{"formula": "alpha-palladium chloride", "case": "on the lattice of CrCl2", "xc": "optB88-vdW", "remark": "doubtful", "density of electronic states g(E) within roughly 0.4 eV on either side of the Fermi level [states/eV per atom]": 0.438}
{"formula": "Zr3HfS8", "sg": "Pmm2, orthorhombic", "xc": "DFT (PBE)", "volume [Å^3/atom]": 20.7}
{"formula": "NbTa2VO8", "sg": "Pmmm, orthorhombic", "xc": "DFT-LDA", "net magnetic moment μ [μ_B/atom]": 0.19}
{"formula": "InBi2SbSe6", "case": "free-standing 2D crystal", "xc": "DFT (PBEsol)", "remark": "doubtful", "ionisation energy [eV]": 5.48}
{"formula": "TiWTe4", "case": "free-standing 2D crystal", "xc": "DFT (PBEsol)", "remark": "doubtful", "workfunction [eV]": 4.87}
{"formula": "HfZr3O8", "sg": "Amm2", "case": "at 10 GPa", "xc": "DFT (PBE)", "calculated band gap [eV]": 4.13}
{"formula": "NiMoTi2Si4", "sg": "Pm, monoclinic", "xc": "MACE-MPA-0 (machine-learned potential)", "remark": "without LO-TO splitting", "highest-frequency Γ mode without LO–TO splitting [cm⁻¹]": 413}
{"formula": "TiHfAs2Br2", "case": "free-standing 2D crystal", "xc": "hybrid DFT (HSE06)", "remark": "doubtful", "conduction band minimum below the vacuum level [eV]": 3.52}
{"formula": "HgCo2Ti", "sg": "Fm-3m, cubic", "xc": "DFT (PBE)", "remark": "doubtful", "density of electronic states g(E) within roughly 0.2 eV on either side of the Fermi level [states/eV per atom]": 0.405}
{"formula": "AlScLa2O6", "sg": "P4/mmm, tetragonal", "case": "at 7.5 GPa", "xc": "DFT (PBEsol)", "volume [Å^3/atom]": 11.4}
{"formula": "ReMoTe4", "sg": "Cm, monoclinic", "xc": "PBE+D3(BJ)", "ΔHf [eV/atom]": -0.05}
{"formula": "alpha-lithium aluminum oxide", "case": "+0.5% biaxial strain in the (0001) plane", "xc": "DFT (PBEsol)", "lattice parameter a [Å]": 2.817, "unit-cell parameter c [Å]": 14.17, "D_calc [g/cm^3]": 3.372, "average nearest-neighbour interatomic distance [Å]": 1.967, "minimum first-shell distance around Li [Å]": 2.108, "longest Li bond length in the first coordination shell [Å]": 2.108, "expt.": "unstrained LiAlO2 (R-3m): a = 2.799, c = 14.18 Å; unstrained LiAlO2 (α, R-3m): density = 3.4 g/cm³ (theoretical density)"}
{"formula": "NiCoSi", "sg": "F-43m, cubic", "xc": "DFT (PBE)", "net magnetic moment μ [μ_B/atom]": 0.46}
{"formula": "Nb3TaO8", "sg": "C2/m, monoclinic", "case": "+1% uniaxial strain along [100]", "xc": "revPBE", "calculated band gap [eV]": 0.00}
{"formula": "Al (aluminum)", "xc": "DFT (PBE)", "volume [Å^3/atom]": 16.5, "expt.": "volume = 16.41 Å³/atom (diffraction)"}
{"formula": "CrMn2Sn", "sg": "Fm-3m", "xc": "PET-OMat-S (machine-learned potential)", "G_VRH [GPa]": 45.40, "VRH Young's modulus [GPa]": 98.86, "c11 [GPa]": 81.92, "c12 [GPa]": 19.15, "c44 [GPa]": 58.14, "Poisson's ratio νH in the Hill approximation": 0.089}
{"formula": "PbSnSi4Ge6", "sg": "Pm, monoclinic", "case": "-1.5% biaxial strain in the (010) plane", "xc": "DFT (PBE)", "density of electronic states g(E) within roughly 0.4 eV on either side of the Fermi level [states/eV per atom]": 0.055, "strain energy per atom [meV/atom]": 4.827, "mean biaxial stress (tension positive) [GPa]": -2.078}
{"formula": "Sc2Se2Te", "case": "free-standing 2D crystal, on the lattice of Ga2Se2Te", "xc": "hybrid DFT (HSE06)", "conduction band minimum below the vacuum level [eV]": 4.40}
{"formula": "Nb2S5", "sg": "I4/mmm, tetragonal", "xc": "SevenNet-l3i5 (machine-learned potential)", "c44 [GPa]": 7.93, "Poisson's ratio νH in the Hill approximation": 0.422}
{"formula": "LaYH6O6", "sg": "P-6", "case": "-1.2% biaxial strain in the (0001) plane", "xc": "DFT (PBEsol)", "volume [Å^3/atom]": 9.0}
{"formula": "ZrN (zirconium mononitride)", "sg": "P63/mmc, hexagonal", "case": "+0.75% shear strain between [11-20] and [0001]", "xc": "PET-OMat-S (machine-learned potential)", "strain energy per atom [meV/atom]": 0.249, "shear stress [GPa]": 0.859}
{"formula": "GaB2N2P", "sg": "Cm, monoclinic", "xc": "DFT-LDA", "remark": "doubtful: it includes the strain energy of another functional's geometry", "ΔHf [eV/atom]": -0.44}
{"formula": "WTiNb2O8", "sg": "Cm, monoclinic", "case": "+1.5% uniaxial strain along [001]", "xc": "SevenNet-0 (machine-learned potential)", "strain energy per atom [meV/atom]": 0.679, "σ (uniaxial, tension positive) [GPa]": 1.210}
{"formula": "zircon-type yttrium arsenate", "sg": "I41/amd, tetragonal", "case": "+1.6% uniaxial strain along [100]", "xc": "DFT (PBE)", "static εr": 10.5}
{"formula": "MoSnS4", "case": "free-standing 2D crystal", "xc": "DFT (PBE)", "ionisation energy [eV]": 5.94}
{"formula": "NbHf3C2N2", "sg": "Cm, monoclinic", "case": "-1.5% uniaxial strain along [001]", "xc": "DFT (PBE)", "density of electronic states g(E) within roughly 0.2 eV on either side of the Fermi level [states/eV per atom]": 0.299, "strain energy per atom [meV/atom]": 3.547, "σ (uniaxial, tension positive) [GPa]": -6.353}
{"formula": "Ga3YN4", "sg": "P3m1, trigonal", "xc": "DFT (PBE)", "ΔHf [eV/atom]": -0.56}
{"formula": "In2AlN3", "sg": "I-4m2", "xc": "PET-OMat-S (machine-learned potential)", "remark": "without LO-TO splitting", "highest-frequency Γ mode without LO–TO splitting [cm⁻¹]": 626}
{"formula": "TiO2 (titania)", "sg": "P3221, trigonal", "case": "-2.4% biaxial strain in the (11-20) plane", "xc": "DFT (PBEsol)", "remark": "without LO-TO splitting", "highest-frequency Γ mode without LO–TO splitting [cm⁻¹]": 960, "expt.": "unstrained TiO2 (rutile, P42/mnm): highest zone-centre phonon = 826 cm⁻¹ (B2g, highest Raman-active mode)"}
{"formula": "InSc3N4", "sg": "Cmmm, orthorhombic", "case": "+2.4% biaxial strain in the (001) plane", "xc": "DFT (PBEsol)", "longest N bond length in the first coordination shell [Å]": 2.391, "(001) out-of-plane strain [%]": -1.094}
{"formula": "Zr3Hf2O10", "sg": "I4/mmm, tetragonal", "case": "+2% biaxial strain in the (001) plane", "xc": "DFT (PBEsol)", "volume [Å^3/atom]": 11.1}
{"formula": "Ca2Co2In", "sg": "C2", "xc": "DFT (PBE)", "volume [Å^3/atom]": 21.3}